First-principles data

In4CuPt2 [#166], (11-20) slab, d_slab = 4.3 Å | r²SCAN | D(E) averaged from about 0.2 eV below to about 0.2 eV above EF: 0.557 states/eV per atom
Ba2LaNbO6 [R-3], Mo substituting for Nb, 1 in 4 | r²SCAN | net spin magnetisation per cell: 0.999 Bohr magnetons | maximum site-projected spin moment: 0.771 Bohr magnetons
AuPt2Fe [#166], (11-20) slab, d_slab = 8.3 Å | r²SCAN+rVV10 | E_vac − EF: 4.91 eV
α-PbO2-type GeO2, Mg_Ge, site fraction 1/8 | MGGAC | net spin magnetisation per cell: 1.999 Bohr magnetons | maximum site-projected spin moment: 0.417 Bohr magnetons
Sn2CuAg5 [#42], Au_Ag (site 2 of 5), site fraction 1/20 | r²SCAN | D(E) averaged from about 0.4 eV below to about 0.4 eV above EF: 0.267 states/eV per atom
C15 Co2Nb, Pt_Nb, site fraction 1/8 | PBEsol+DMFT | largest long-lived d-shell local moment in the paramagnetic state: 0.366 Bohr magnetons | largest instantaneous d-shell magnetic moment: 1.762 Bohr magnetons
V5Ir4Pt [P4/mmm], (110) surface, 7.7 Å film | r²SCAN | D(E) averaged from about 0.2 eV below to about 0.2 eV above EF: 1.214 states/eV per atom
Sn4Ir3RhCa2 [#115] | r²SCAN | D(E) averaged from about 0.4 eV below to about 0.4 eV above EF: 0.469 states/eV per atom
InPdTi2 [#123], Ag_Pd, site fraction 1/8 | r²SCAN | D(E) averaged from about 0.4 eV below to about 0.4 eV above EF: 1.114 states/eV per atom
CuAuPd3 [#15] | MS-PBEl | D(E) averaged from about 0.2 eV below to about 0.2 eV above EF: 1.049 states/eV per atom
PdFr2H6 [#225] | GGA-PBEsol | atomic volume: 20.4 Å^3/atom
BaGa3Si [I4mm], neutral Ga-on-Si antisite, 45-atom cell, from the pure elements | GGA-PBEsol | defect formation enthalpy ΔHf: -0.33 eV
CV2 [P-3m1] | r²SCAN-L | atomic volume: 10.8 Å^3/atom; vs measured: CV2 (Pbcn): volume = 10.99 Å³/atom (diffraction)
RuScSr2O6 [#12] | B3LYP (remark: not the ground state) | calculated maximum gap around the Fermi energy: 2.079 eV | calculated HOMO-LUMO gap: 2.079 eV | maximum site-projected spin moment: 1.807 Bohr magnetons; vs measured: RuScSr2O6 (P21/c): ordered moment = 1.97 μB (for Ru, 3 K, neutron powder diffraction)
Al6AuPd5 [#10], (001) slab, d_slab = 6.5 Å | HSEsol | calculated band gap Eg: 0.00 eV
AlCuPt2 [#123], In_Cu, site fraction 1/8 | r²SCAN | D(E) averaged from about 0.4 eV below to about 0.4 eV above EF: 0.213 states/eV per atom
Fe2Ge3 [#116], Si_Ge (5-fold site), site fraction 1/24 | r²SCAN | lattice constant a: 5.478 Å | c: 8.862 Å | mean distance between the dopant and its 2 nearest neighbours: 2.261 Å | change in average atomic volume: -0.592 %
Ti4MgS8 [#166], N_S (3-fold site), site fraction 1/32 | HSE | D(E) averaged from about 0.4 eV below to about 0.4 eV above EF: 0.307 states/eV per atom
MgMn2Rh3 [P4/mmm], (101) surface, 11.4 Å film | r²SCAN | D(E) averaged from about 0.2 eV below to about 0.2 eV above EF: 0.832 states/eV per atom | electron spin polarization in an energy window around EF: 49.09 % | maximum site-projected spin moment: 4.226 Bohr magnetons
MnCO3 [#13], (001) slab, d_slab = 11.6 Å | r²SCAN (remark: not the ground state) | VBM depth below vacuum: 5.66 eV
ScMg7 [#139], neutral Va_Sc, 72 atoms per supercell | vdW-DF2 | D(E) averaged from about 0.4 eV below to about 0.4 eV above EF: 0.577 states/eV per atom
In2Ga2STe3 [R3m], neutral Te-on-In antisite (next to 3 S and 3 Te), 32-atom cell | HSEsol | D(E) averaged from about 0.4 eV below to about 0.4 eV above EF: 0.334 states/eV per atom
TiSiGe [#6] | r²SCAN | θD^el: 561.9 K
Zn2AgAu2Ca [#164], Ga_Zn, site fraction 1/12 | r²SCAN | lattice constant a: 4.472 Å | c: 6.589 Å | mean distance between the dopant and its 7 nearest neighbours: 2.833 Å | change in average atomic volume: -0.552 %
InZnNiPd [#216] | r²SCAN | D(E) averaged from about 0.2 eV below to about 0.2 eV above EF: 0.449 states/eV per atom | mean Fermi speed: 7.742 10⁵ m/s
Cu4RhTi [#216] | LDA | D(E) averaged from about 0.4 eV below to about 0.4 eV above EF: 0.644 states/eV per atom
Al5CuMn4 [#123], neutral Va_Mn (site 2 of 2), 40-atom cell, chemical potentials of the pure elements | r²SCAN+rVV10 (remark: doubtful: it includes the strain energy of another functional's geometry) | defect formation enthalpy ΔHf: 1.41 eV
La2AgIr3Ge4 [C222] | r²SCAN | D(E) averaged from about 0.4 eV below to about 0.4 eV above EF: 0.553 states/eV per atom
ZrReSe4, In substituting for Re in a sheet, 1 in 6 | r²SCAN | E_vac − EF: 5.56 eV
TaRuPd2 [P4/mmm], Fe substituting for Ru, 1 in 8 | HSE03 | D(E) averaged from about 0.4 eV below to about 0.4 eV above EF: 0.391 states/eV per atom | electron spin polarization in an energy window around EF: -19.23 % | net spin magnetisation per cell: 4.553 Bohr magnetons | maximum site-projected spin moment: 3.345 Bohr magnetons
Zn2IrTi [#216], (110) slab, d_slab = 12.9 Å | PET-MAD-S 1.6 (machine-learned potential) (remark: doubtful: the cells may differ in a second way, such as a distortion that only some of them made, so their differences needn't come from the stated change) | specific surface energy: 1.67 J m-2
Zn2MgO3 [#156], Ga_Zn (site 4 of 4), site fraction 1/16 | rev-vdW-DF2 (remark: doubtful: it includes the strain energy of another functional's geometry) | substitution energy: -0.13 eV